Simulation summary

r2SCAN run on rhombohedral ordered Rb0.5Li0.5TaO3 (space group No. 155) finished: heat of formation = -2.79 eV atom⁻¹
PBE run on orthorhombic Ga3Co5GeSi (space group No. 63) finished: heat of formation = -0.26 eV atom⁻¹
SevenNet-l3i5 (machine-learned potential) run on tetragonal HfMo2CN2 (space group No. 139) finished: heat of formation = -0.54 eV atom⁻¹
LDA run on CuSn2ZnO4 (space group P4mm) (remark: doubtful: it includes the strain energy of another functional's geometry) finished: heat of formation = -1.24 eV atom⁻¹
AM05 run on TaNbO4 (space group Cmmm) finished: heat of formation = -2.60 eV atom⁻¹
rev-vdW-DF2 run on monoclinic PtNbS4 (space group No. 10) (remark: doubtful: it includes the strain energy of another functional's geometry) finished: heat of formation = -0.71 eV atom⁻¹
PBEsol run on cubic ordered Hf0.75Zr0.25C (space group No. 221) finished: heat of formation = -1.01 eV atom⁻¹
PBE run on cubic ordered Ba0.5Sr0.5HfO3 (space group No. 225) finished: heat of formation = -3.46 eV atom⁻¹
PBE run on rhombohedral Al4C3 finished: heat of formation = -0.16 eV atom⁻¹ [measured: formation enthalpy -208.8 kJ/mol (298.15 K)]
PET-MAD-S 1.6 (machine-learned potential) run on GeSc2S2Te2 (space group I-4m2) finished: heat of formation = -1.18 eV atom⁻¹
PBE run on orthorhombic ordered Ba0.5Sr0.5ZrO3 (space group No. 25) (remark: doubtful: it includes the strain energy of another functional's geometry) finished: heat of formation = -3.26 eV atom⁻¹
r2SCAN run on tetragonal SnK2Br6 finished: heat of formation = -1.48 eV atom⁻¹ [measured: SnK2Br6 (P21/c): formation enthalpy -1214 kJ/mol (at 298 K, by solution calorimetry)]
PBE+D3(BJ) run on hexagonal VSnS2Se2 (space group No. 187) finished: heat of formation = -0.41 eV atom⁻¹
PBE+U run on Rb2Fe3HfF12 (space group C2/m) finished: heat of formation = -3.15 eV atom⁻¹
PBEsol run on monoclinic W2TaSi6 (space group No. 12) finished: heat of formation = -0.47 eV atom⁻¹
PBE run on tetragonal TaBiPb2O6 (space group No. 123) finished: heat of formation = -1.48 eV atom⁻¹
r2SCAN run on NbVO5 (space group Cm) (remark: doubtful: it includes the strain energy of another functional's geometry) finished: heat of formation = -2.57 eV atom⁻¹
PBE+U run on monoclinic NiTl2AsO4 (space group No. 4) finished: heat of formation = -1.22 eV atom⁻¹
LDA run on orthorhombic Ti3Pt2Nb (space group No. 26) finished: heat of formation = -0.58 eV atom⁻¹
PET-OMat-S (machine-learned potential) run on trigonal TlVCSn (space group No. 156) finished: heat of formation = 0.94 eV atom⁻¹
PBE run on trigonal HgPbSSe (space group No. 156) (remark: doubtful: it includes the strain energy of another functional's geometry) finished: heat of formation = -0.22 eV atom⁻¹
MACE-MPA-0 (machine-learned potential) run on orthorhombic GeHfO3 (space group No. 38) finished: heat of formation = -2.56 eV atom⁻¹
PBE run on BaCeNCl3 (space group Ima2) finished: heat of formation = -2.02 eV atom⁻¹
r2SCAN run on cubic BiTiSn2O6 (space group No. 225) (remark: doubtful: it includes the strain energy of another functional's geometry) finished: heat of formation = -1.55 eV atom⁻¹
LAK run on monoclinic SnGe6C (space group No. 6) (remark: doubtful: it includes the strain energy of another functional's geometry) finished: heat of formation = 0.44 eV atom⁻¹
SevenNet-0 (machine-learned potential) run on CaIrO3-type Ga2O3 (space group Cmcm) finished: heat of formation = -1.63 eV atom⁻¹ [measured: Ga2O3 (C2/m): formation enthalpy -259.9 kcal/mol, or -2.254 eV/atom (298 K)]
PET-MAD-S 1.6 (machine-learned potential) run on rhombohedral GaBiSe2Te (space group No. 160) (remark: doubtful: it includes the strain energy of another functional's geometry) finished: heat of formation = -0.35 eV atom⁻¹
PBE+U run on orthorhombic EuAsP9 (space group No. 36) finished: heat of formation = -0.23 eV atom⁻¹
MS2 run on tetragonal Ga3W (space group No. 139) (remark: doubtful: it includes the strain energy of another functional's geometry) finished: heat of formation = 0.08 eV atom⁻¹
PBE run on rhombohedral ordered Ga0.4Al0.6P0.8As0.2 (space group No. 160) finished: heat of formation = -0.52 eV atom⁻¹
PBEsol+D3 run on In2Ga2P3Sb (space group Amm2) finished: heat of formation = -0.18 eV atom⁻¹
MACE-MPA-0 (machine-learned potential) run on InGaAsBi (space group Cm) finished: heat of formation = -0.09 eV atom⁻¹